DFT results

Ni2Sc2N3I3 (space group P-6m2, no. 187)
functional: DFT (PBE)
magnetic moment per atom: 0.13 Bohr magnetons per atom

Al3Cu4PtRu4 (space group Cm, no. 8), under biaxial strain of -2% in the (001) plane
functional: DFT (PBE)
magnetic moment per atom: 0.05 Bohr magnetons per atom

Al10Fe2La (space group Cmcm, no. 63)
functional: DFT (PBE)
magnetic moment per atom: 0.00 Bohr magnetons per atom

CdMn3V4O12 (space group C2/m)
functional: r2SCAN meta-GGA
magnetic moment per atom: 0.24 Bohr magnetons per atom

Mn6Nb7B6C2 (space group P6/m, no. 175)
functional: DFT (PBE)
magnetic moment per atom: 0.00 Bohr magnetons per atom

CoFeB2 (space group Amm2, no. 38), +3% shear deformation between [001] and [100]
functional: DFT (PBE)
magnetic moment per atom: 0.21 Bohr magnetons per atom

TbH2 (space group Fm-3m, no. 225), under biaxial strain of -2.25% in the (111) plane
functional: LAK
remark: not the ground state
magnetic moment per atom: 2.06 Bohr magnetons per atom

cattierite (CoS2)
functional: DFT (PBEsol)
magnetic moment per atom: 0.28 Bohr magnetons per atom
measured: saturation moment per atom = 0.2933 μB (single crystal, 4.2 K, magnetization)

VSnHfSe6 (space group P3m1), on the lattice of VSnPtSe6
functional: DFT-LDA
magnetic moment per atom: 0.13 Bohr magnetons per atom

Ca2TiVO6 (space group P4/mmm), on the lattice of Sr2TiVO6
functional: r2SCAN meta-GGA
magnetic moment per atom: 0.10 Bohr magnetons per atom

InMn6GeC2 (space group P4/mmm, no. 123)
functional: DFT (PBE)
magnetic moment per atom: 0.88 Bohr magnetons per atom

MnTlGeO4 (space group Pnma, no. 62)
functional: r2SCAN meta-GGA
magnetic moment per atom: 0.67 Bohr magnetons per atom

VGa5La3O14 (space group P321, no. 150)
functional: r2SCAN meta-GGA
magnetic moment per atom: 0.04 Bohr magnetons per atom

Bi2FeAlO6 (space group R-3), +1% biaxial strain in the (0001) plane
functional: DFT (PBEsol)
magnetic moment per atom: 0.50 Bohr magnetons per atom

CrScH2 (space group Pmmm, no. 47), ε = +2% along [001], all other strain components zero
functional: DFT (PBEsol)
magnetic moment per atom: 0.54 Bohr magnetons per atom

TiCo (space group Pm-3m)
functional: WC
magnetic moment per atom: 0.33 Bohr magnetons per atom

FeGa2Te4 (space group P-42m), +3% biaxial strain in the (001) plane, other dimensions held
functional: DFT (PBEsol)
remark: not the ground state
magnetic moment per atom: 0.56 Bohr magnetons per atom

CuAsF4 (space group Cmmm, no. 65), at 8 gigapascals
functional: DFT (PBEsol)
magnetic moment per atom: 0.03 Bohr magnetons per atom

Fe4BaSb12 (space group Im-3, no. 204)
functional: r2SCAN+rVV10
magnetic moment per atom: 0.12 Bohr magnetons per atom

perovskite-type Rh3GdB, +1.5% shear deformation between [110] and [001]
functional: DFT (PBEsol)
magnetic moment per atom: 1.40 Bohr magnetons per atom
measured: unstrained Rh3GdB (cubic perovskite, Pm-3m): saturation moment per atom = 1.374 μB (ceramic, 2 K, isothermal magnetisation)

NdMg (space group P4/mmm, no. 123), under biaxial strain of -1% in the (001) plane
functional: DFT (PBEsol)
magnetic moment per atom: 0.00 Bohr magnetons per atom

NiCoSi (space group F-43m, no. 216), in the PtNiSi lattice
functional: LDA (VWN)
magnetic moment per atom: 0.54 Bohr magnetons per atom

FePtNi2 (space group Pmma), -2.4% uniaxial strain along [100]
functional: DFT (PBEsol)
magnetic moment per atom: 1.16 Bohr magnetons per atom

alabandite (MnS)
functional: r2SCAN meta-GGA
remark: not the ground state
magnetic moment per atom: 2.49 Bohr magnetons per atom